## Al2Cs2P2S (C2/m), (001)-plane biaxial strain: -1%
PBEsol+D3(BJ) results
E_strain: 1.505 meV per atom
⟨σ_∥⟩ (tension positive): -0.920 GPa

## OsCs2O2F4 (C2/m), uniaxial [001] strain of -2.4%
TPSS results
calculated min. direct gap: 1.440 eV

## Pb3ZrHf2 (Cmmm)
DFT-PBEsol results
bulk modulus B_0: 96 GPa

## ordered ScAl0.5In0.5 (Fm-3m)
DFT-PBEsol results
V/N: 20.2 A^3/atom

## ordered Ba0.5Ca0.5Te (R3m)
PET-MAD-S 1.6 (machine-learned potential) results
V/N: 37.8 A^3/atom

## Sn2CaO5 (C2/c)
DFT-r2SCAN results
V/N: 14.0 A^3/atom

## Mg4S2SeTe (Pm)
DFT-r2SCAN results
reciprocal of the direction-averaged inverse hole effective mass: 0.587 mₑ
Γ-point frequency of the computational cell's topmost phonon branch: 354.1 1/cm

## BaPbSSe (R3m)
DFT-PBEsol results
lattice parameter along the a axis: 4.409 Å
unit-cell edge length c: 21.50 Å
calculated density: 6.269 g cm⁻³
mean nearest-neighbour distance: 3.070 Å

## NbTl3O4 (Imm2), external pressure of 4 GPa
DFT-r2SCAN results
static relative permittivity: 16.6

## GaInSSe (Pm)
HSE06+D3 results
calculated VBM–CBM gap: 1.78 eV

## RuLaBa2O6 (R-3), (0001)-plane biaxial strain: -0.75%
DFT-HSE06 results
remark: not the ground state
strain perpendicular to the (0001) plane: 0.935 %

## GaNaTe2 (I4/mcm)
DFT-r2SCAN results
lowest zone-center optical phonon frequency (negative if imaginary): 55.14 1/cm

## Tl3AsSe3 (thallium arsenic selenide) (R3m), external pressure of 0.5 GPa
OFR2 results
V/N: 27.9 A^3/atom
lab value: Tl3AsSe3 (R3m) at ambient pressure: volume = 28.50 Å³/atom (diffraction)

## ordered In0.5Ga0.5Te (I4/mcm), uniaxial [100] strain of -1.5%
DFT-PBEsol results
remark: without LO-TO splitting
highest Γ-point phonon frequency: 218 1/cm

## Tl6Si5 (R-3c)
DFT-PBEsol results
formation energy: 0.48 eV/atom

## HgZnMgO3 (P2/m), uniaxial [001] strain of +1%
DFT-PBEsol results
calculated VBM–CBM gap: 0.89 eV